Calculated properties

- La3Co13B2 in P6/mmm: GGA-PBE cell volume per atom 13.5 A^3/atom
- 2H-Si0.5Ge0.5: BLYP cell volume per atom 23.2 A^3/atom
- KMnCu2F7 in C2/m: PBE+U cell volume per atom 14.8 A^3/atom
- SrAg2 in Imma, +2% biaxial strain in the (001) plane: GGA-PBE cell volume per atom 26.9 A^3/atom; vs experiment: unstrained SrAg2 (Imma): volume = 25.57 Å³/atom (diffraction)